Simulation summary

chalcopyrite-type zinc silicon phosphide, -0.8% equibiaxial strain in (001); hybrid DFT (HSE06); cell volume per atom: 18.9 A^3/atom
rhombohedral sodium gallate [R3̄m]; MS2; cell volume per atom: 12.2 A^3/atom; vs experiment: NaGaO2 (Pna21): volume 13.12 Å³/atom (diffraction)
tetragonal MoMnPt₄Al₂ [P4mm]; PET-OMat-S (machine-learned potential); cell volume per atom: 15.0 A^3/atom
3R-silver indium oxide, -2% equibiaxial strain in (112̄0); PET-OMAD-S+D3(BJ) (machine-learned potential); cell volume per atom: 14.1 A^3/atom; vs experiment: unstrained AgInO2 (R-3m): volume 14.63 Å³/atom (diffraction)
tetragonal Rb₄HfSe₄ [I4̄2m], +0.75% equibiaxial strain in (001); hybrid DFT (HSE06); cell volume per atom: 51.5 A^3/atom
monoclinic Gd₃SbO₃ [C2/m], at 5 gigapascals; DFT (r2SCAN) (remark: not the ground state); cell volume per atom: 18.4 A^3/atom; vs experiment: Gd3SbO3 (C2/m) at ambient pressure: volume 19.30 Å³/atom (293 K, diffraction)
orthorhombic Mg₂CdS₂Te [Cmc2₁], +1.5% equibiaxial strain in (001); DFT (r2SCAN); cell volume per atom: 26.9 A^3/atom
trigonal NiAuAl₄ [P3m1]; DFT-PBEsol; cell volume per atom: 14.9 A^3/atom
MgMoF6 [P-31c], +0.8% biaxial strain in the (0001) plane; hybrid DFT (HSE06); cell volume per atom: 13.4 A^3/atom
cubic La₃Pt₃Bi₄ [I4̄3d], +1% equibiaxial strain in (001); PET-OMAD-S (machine-learned potential); cell volume per atom: 26.1 A^3/atom
rhombohedral Ga₇P₂N₄Sb [R3m]; PET-OMAD-S (machine-learned potential); cell volume per atom: 15.7 A^3/atom
gamma-CuTi-type TiAg; EAM (force field); cell volume per atom: 17.7 A^3/atom; vs experiment: TiAg (P4/mmm): volume 17.17 Å³/atom (diffraction)